Calculated properties

- SrBiSb [P2₁/m, #11]: PBEsol with the coupling to phonons Sommerfeld coefficient γ 3.55 mJ/(mol K²)
- TaS₂ [C2/m, #12]: r2SCAN+rVV10 density 6.79 g/cm³, energy above competing phases 29 meV/atom, cohesive energy 6.02 eV/atom, states at Fermi level 0.32 per eV per atom; vs experiment: TaS2 (phase not stated): density = 6.86 g/cm³, cohesive energy = 5.87 eV per atom
- PbHfO₃ [R3m, #160]: DD-r2SCANH with spin-orbit coupling calculated band gap 4.44 eV; vs experiment: PbHfO3 (perovskite, Pbam): band gap = 3.4 eV (optical measurement)
- NaHfZrN3 [C2/m]: r²SCAN density 7.59 g/cm³, cohesive energy 6.17 eV/atom
- Ca₅Si₂N₆ [C2/m, #12]: r²SCAN density-of-states mass of the electrons 1.93 mₑ, electron mass in the lightest direction 0.40 mₑ, electron mass in the heaviest direction 14.01 mₑ, electrons' distance to the next band at their edge 0.23 eV, density-of-states mass of the holes 3.00 mₑ, hole mass in the lightest direction 1.07 mₑ
- CuZn2GaS4 [Pmn21]: r²SCAN density 4.26 g/cm³, energy above competing phases 7 meV/atom, cohesive energy 3.53 eV/atom
- LiPtIn₂ [Fm3̄m, #225]: r²SCAN volume 17.5 Å³/atom
- LiF₂ [C2/m, #12]: r2SCAN+rVV10 static permittivity 6.7
- SrPtGa₆ [P4/mmm, #123]: r2SCAN+rVV10 spin polarisation of the current, negative for the minority spin 0.0 %, root-mean-square Fermi velocity 9.14 10⁵ m/s, lowest plasma frequency of any direction 3.70 eV, resistivity times mean free path 16.0 10⁻¹⁶ Ω m², resistivity times mean free path, along the best axis 12.6 10⁻¹⁶ Ω m², resistivity times mean free path, along the worst axis 33.8 10⁻¹⁶ Ω m²
- KVO₂(OH)₂ [Fdd2, #43]: G0W0@r2SCAN least direct gap by G0W0 from r2SCAN 6.99 eV, excess of the least direct gap over the band gap by G0W0 from r2SCAN 0.00 eV
- LiPdIn₂ [Fm3̄m, #225]: r2SCAN, for the best-conducting or the mean polarisation (remark: above a zero of ε1 at 1.78 eV that is too damped to count) energy of the lowest plasmon for the best-conducting or the mean polarisation 12.00 eV
- YRh₄B [P6/mmm, #191]: r²SCAN share of sunlight that a flat surface absorbs 35 %, plasmonic quality −ε1/ε2 at 250 nm 0.49, reflectance at 250 nm 49 %, transmittance of daylight through a film 10 nm thick 18 %
- NaBeSnF₇ [P2₁/c, #14]: r2SCAN+rVV10 calculated band gap 6.32 eV
- Cs2TiOF4 [P4/nmm]: r2SCAN+rVV10 energy of formation -3.40 eV/atom
- CsAlSi [P6₃/mmc, #194]: r2SCAN+rVV10 density 3.23 g/cm³, energy above competing phases 62 meV/atom, cohesive energy 3.20 eV/atom
- ZnMoO₄ [Fd3̄m, #227]: HSE calculated least direct gap 5.51 eV; vs experiment: ZnMoO4 (wolframite, P2/c): band gap = 3.22 eV
- SrCaH2Br2 [P4mm]: r²SCAN calculated band gap 4.31 eV
- NaBiF₄ [P4/mmm, #123]: PBE, of the electrons alone refractive index 1.667, birefringence 0.182
- KLaF₄ [P6̄, #174]: HSE calculated band gap 9.29 eV
- double perovskite Ba₂YTaO₆ [Fm3̄m, #225]: HSE calculated least direct gap 5.00 eV, density 7.07 g/cm³, energy above competing phases -63 meV/atom; vs experiment: band gap = 4.6 eV (powder, diffuse reflectance)
- Ac2CoRhO6 [R-3]: r2SCAN+U (remark: the magnetic order is undecided) largest atomic moment 2.61 μB, magnetisation 0.36 T, size of the spin polarisation at Fermi level 100 %, lead of parallel spins over the best other order 4 meV per magnetic atom
- DyBiThO2 [P4/nmm], temperature: 300: r²SCAN lattice thermal conductivity in its best direction at 300 K by the Boltzmann equation in r2SCAN 7.28 W/(m K), mean lattice thermal conductivity with one isotope of each element at 300 K by the Boltzmann equation in r2SCAN 5.62 W/(m K), share of the heat-carrying phonons' scattering that is by four-phonon collisions at 300 K by the Boltzmann equation in r2SCAN 8 %, free path beyond which half of the heat is carried at 300 K by the Boltzmann equation in r2SCAN 19.6 nm
- Li₃SrAlTe₄ [P4̄3m, #215]: r²SCAN energy of formation -1.10 eV/atom
- Ca₂ZnN₂ [I4/mmm, #139]: r²SCAN calculated band gap 1.01 eV; vs experiment: band gap = 1.6 eV (crystalline Ca2ZnN2, powder)
- LaPtCd [P6̄2m, #189]: r²SCAN (remark: metallic, and in good metals electrons carry most of the heat) Debye mean of the sound speeds 1.85 km/s, highest sound speed in any direction 3.57 km/s, lowest sound speed in any direction 1.49 km/s, acoustic impedance of a polycrystal 36.2 MRayl, least lattice thermal conductivity at 300 K by Cahill's model 0.44 W/(m K)
- SrZrN₂ [R3̄m, #166]: HSE06, on the structure from r2SCAN, of the electrons alone, at long wavelengths refractive index in HSE06 2.792, birefringence in HSE06 0.201
- Rb₂SnBi₂ [Ibam, #72]: r2SCAN+rVV10 calculated Kane energy of the transition across the least direct gap 0.19 eV, calculated height of the onset of absorption above the band gap 0.20 eV
- NbO2(ClO2) [P21]: r2SCAN, of the electrons alone, at long wavelengths birefringence 0.566, refractive index 2.036
- Na2CdSiO4 [Pmn21]: DD-r2SCANH with spin-orbit coupling calculated band gap 6.02 eV
- Cs₂NiSb₂ [Cmcm, #63]: r2SCAN+rVV10 energy of formation -0.43 eV/atom
- Zr₂MoTc₃ [R3̄m, #166]: GGA-PBEsol net moment 0.00 μB/atom
- AgZnAl [Ama2, #40]: r²SCAN volume 15.7 Å³/atom